First-principles data

crystal & symmetry & case & measured & functional & result \\
\hline
NiRu & R-3m & - & - & PBEsol & density of states within about 0.2 eV of the Fermi energy 1.458 states/eV per atom; Fermi-surface average of v$_{F}$ 3.159 10⁵ m/s \\
FeCo2Te4 & C2/m & at 2.5 GPa & - & r2SCAN+rVV10 & density of states within about 0.2 eV of the Fermi energy 0.351 states/eV per atom; DOS spin polarization near E$_{F}$ -3.50 %; largest on-site spin moment 2.502 Bohr magnetons \\
CdNaO$_{2}$ (cadmium sodium oxide) & P4/mmm, tetragonal & - & - & PBE & density of states within about 0.2 eV of the Fermi energy 1.139 states/eV per atom; Fermi-surface average of v$_{F}$ 1.712 10⁵ m/s \\
Ag & Fm-3m & at 6 GPa & - & SCC-DFTB (tight binding) & density of states within about 0.2 eV of the Fermi energy 0.322 states/eV per atom; Fermi-surface average of v$_{F}$ 11.98 10⁵ m/s \\
VO$_{2}$ (vanadium oxide) & P4$_{2}$/mnm, tetragonal & fixed SnO$_{2}$ cell & - & PW91 & density of states within about 0.2 eV of the Fermi energy 1.089 states/eV per atom; DOS spin polarization near E$_{F}$ 100 %; largest on-site spin moment 1.107 Bohr magnetons \\
intermetallic TiNbRu$_{2}$ & Pmma, orthorhombic & +2% (001) biaxial strain & - & PBE+D2 & density of states within about 0.2 eV of the Fermi energy 0.752 states/eV per atom \\
intermetallic Co$_{3}$Fe & Pm$\bar{3}$m, cubic & - & - & PBE & density of states within about 0.2 eV of the Fermi energy 1.007 states/eV per atom; Fermi-surface average of v$_{F}$ 3.429 10⁵ m/s; DOS spin polarization near E$_{F}$ -62.64 %; largest on-site spin moment 2.552 Bohr magnetons \\
Cu$_{3}$PSb & P$\bar{6}$m2, hexagonal & - & - & revPBE+D3(BJ) & density of states within about 0.2 eV of the Fermi energy 0.663 states/eV per atom \\
MoTaGeSi$_{3}$ & Amm2, orthorhombic & -1.5% (001) biaxial strain & - & PBE & density of states within about 0.2 eV of the Fermi energy 0.265 states/eV per atom \\
intermetallic RhCuAl$_{4}$ & P4/mmm, tetragonal & - & - & LDA & density of states within about 0.2 eV of the Fermi energy 0.472 states/eV per atom \\
MgTlGe & P63mc & - & - & PW91 & density of states within about 0.2 eV of the Fermi energy 0.464 states/eV per atom \\
SbVSe$_{4}$ & P$\bar{6}$m2, hexagonal & +1% (0001) biaxial strain & - & LDA & density of states within about 0.2 eV of the Fermi energy 0.494 states/eV per atom; DOS spin polarization near E$_{F}$ -26.73 %; largest on-site spin moment 1.106 Bohr magnetons \\
hexagonal NbSi$_{2}$ & - & - & shear modulus = 153.2 GPa (single crystal, resonant ultrasound spectroscopy), Young's modulus = 362 GPa, C11 = 380.2 GPa (single crystal, resonant ultrasound spectroscopy), C12 = 75.9 GPa (single crystal, resonant ultrasound spectroscopy), C13 = 88.3 GPa (single crystal, resonant ultrasound spectroscopy) & PBE & density of states within about 0.2 eV of the Fermi energy 0.391 states/eV per atom; Voigt–Reuss–Hill shear modulus 141.3 GPa; isotropic Young's modulus in the Voigt–Reuss–Hill (VRH) scheme 334.1 GPa; elastic stiffness constant C$_{11}$ 348.0 GPa; elastic stiffness constant C$_{12}$ 69.39 GPa; elastic stiffness constant C$_{13}$ 77.91 GPa \\
intermetallic WPb$_{2}$ & P6$_{2}$22, hexagonal & - & - & PW91 & density of states within about 0.2 eV of the Fermi energy 0.688 states/eV per atom \\
Ni$_{3}$PtGeSi$_{3}$ & Pm, monoclinic & uniaxial [100] strain of +1% & - & r2SCAN & density of states within about 0.2 eV of the Fermi energy 0.280 states/eV per atom; energy relative to the unstrained structure 0.761 meV atom⁻¹; axial stress under uniaxial loading (tensile positive) 1.919 GPa \\
intermetallic HfZrMo$_{4}$ & F$\bar{4}$3m, cubic & - & - & WC & density of states within about 0.2 eV of the Fermi energy 0.541 states/eV per atom \\